First-principles data

RbHInBP2O9 [P-1, no. 2] | GGA-PBE | formation energy -2.12 eV atom⁻¹
Rb2Sn2O3 [R-3m, no. 166] | GGA-PBE | cell parameter a 6.232 Å | cell length c 15.32 Å; vs lab value: a = 6.086, c = 15.101 Å (diffraction)
Hf2SiGeO8 [P-4m2, no. 115] | MACE-MPA-0+D3(BJ) (machine-learned potential) | atomic volume 24.3 A^3/atom
MoGaAs [I4mm, no. 107], (100)-oriented surface, 4.9 Å film | GGA-PBEsol | density of electronic states g(E) within roughly 0.2 eV on either side of the Fermi level 0.565 states/eV per atom
LuScTaNbO8 [P2, no. 3] | PBE0 | calculated band gap 6.04 eV
HgZn5Se6 [Pm, no. 6] | PET-OMat-S (machine-learned potential) | bulk modulus B 53 GPa
HAlO2 [Cmc21, no. 36], nanosheet, 1 layer | PBE+D3(BJ) | electron affinity χ 1.41 eV
HfZrN2 [P4/mmm, no. 123], (110)-oriented surface, 6.8 Å film | GGA-PBE | mean distance to the closest neighbouring atom 2.221 Å | z_max − z_min of the slab's atomic positions 4.803 Å | minimum atomic pair distance r_min 2.144 Å
GaBN2 [P3m1], (11-20) surface, 7.2 Å film | DFT-LDA | electron affinity χ 3.49 eV
SnSiO4 [Cmmm], (010) surface, 16.3 Å film | r²SCAN | electron affinity χ 5.20 eV
TaCo3Al2 [Pmma, no. 51] | MACE-MPA-0 (machine-learned potential) | formation energy -0.45 eV atom⁻¹
MnNiGe [P63/mmc], under -2% of biaxial strain in the (0001) plane (on the ordered crystal's own axes) | DFT-LDA | density of electronic states g(E) within roughly 0.4 eV on either side of the Fermi level 0.756 states/eV per atom | electron spin polarization in an energy window around EF -20.14 % | maximum spin magnetic moment on a single atom 2.454 Bohr magnetons
delta′-Ti2N, neutral native titanium interstitial, 30-atom cell, Ti-rich | GGA-PBEsol | formation enthalpy 4.02 eV
RuCuAl2 [P4/mmm, no. 123], (110)-oriented surface, 10.7 Å film | GGA-PBE | electron work function 4.73 eV
Pb6Te2SeS3 [C2/m, no. 12] | GGA-PBEsol | formation energy -0.47 eV atom⁻¹
C14 HfAl2, (10-10)-oriented surface, 4.5 Å film | PET-OMat-S (machine-learned potential) | surface formation energy 1.59 J/m2